AgZn2I5 [P1, No. 1] (P = 3 GPa) was studied in mTASK, where its calculated E_g equals 3.4 eV.
NbWMo3 [Cmcm, No. 63] was studied in DFT-PBEsol (remark: doubtful: it relaxed to a cell whose proportions differ from the given one's by over 8%), where its V/N equals 16 Å^3/atom.
Within hybrid DFT (HSE06), C11b molybdenum digermanide (-1.2% [100] uniaxial strain) is found to have a calculated E_g of 0.0 eV. As measured, unstrained MoGe2 (phase not stated) has a band gap of 0 eV (metallic, no gap).
Cs3NaMoWO8 [P3m1, No. 156] was studied in hybrid DFT (HSE06), where its calculated direct gap E_g,dir equals 6.397 eV.
Within DFT (r2SCAN), CuAu-I-type MnPd (uniaxial [110] strain of -2.25%, laterally clamped) is found to have a magnetic moment of 0.0 Bohr magnetons per atom.
LaBiAl2O6 [I4mm, No. 107] was studied in r2SCAN+D3(BJ)-ATM, where its electron band mass equals 0.34 m₀.
TiIrZnAl [F-43m, No. 216] was studied in PBEsol+DMFT, where its largest paramagnetic-state d-shell local moment at long times equals 0.039 μ_B and its maximum instantaneous local moment of a d shell equals 1.617 μ_B.
copper indium diselenide [I-42m, No. 121] was studied in DFT-PBEsol, where its directional harmonic mean hole mass ⟨1/m_h*⟩⁻¹ equals 2.012 m₀, its G_VRH equals 8.78 GPa, its VRH-averaged elastic modulus E equals 23.22 GPa, its elastic stiffness constant C11 equals 34.72 GPa, its elastic stiffness constant C12 equals 27.60 GPa and its elastic stiffness constant C13 equals 11.43 GPa. Experiment gives CuInSe2 (I-42d) a shear modulus of 21.81 GPa (polycrystal, 295 K, from pulse-echo speeds of sound) and a Young's modulus of 58.94 GPa (polycrystal, 295 K, from pulse-echo speeds of sound). Experiment gives CuInSe2 (chalcopyrite, I-42d) a hole mass of 0.72 m_e (Burstein-Moss shift).
PdAuCu2 [R3m, No. 160] was studied in PET-OMat-S (machine-learned potential), where its E_f equals 0.0 eV/atom.
SnVS3Se [P3m1] (on the lattice of SnTaS3Se) was studied in r2SCAN+rVV10 (remark: without LO-TO splitting), where its ω_max(Γ) equals 351 cm^-1.
Within DFT (r2SCAN), LaYS2 [P4/mmm, No. 123] is found to have a mean density of states in a window of roughly ±0.2 eV centred on E_F of 0.533 states/eV per atom, a ⟨v_F⟩ of 6.989 10⁵ m/s, a Drude ħω_p (rms average over x, y and z) of 6.131 eV, a free-carrier plasma energy in the ab plane of 6.110 eV, a bare c-axis plasma frequency ω_p,c of 6.174 eV and a direction-averaged resistivity scaling figure of merit (ρ_0λ) of 10.73 10⁻¹⁶ Ω m².
Ti4PtCu [P4/mmm] was studied in DFT-PBEsol, where its E_f equals -0.4 eV/atom.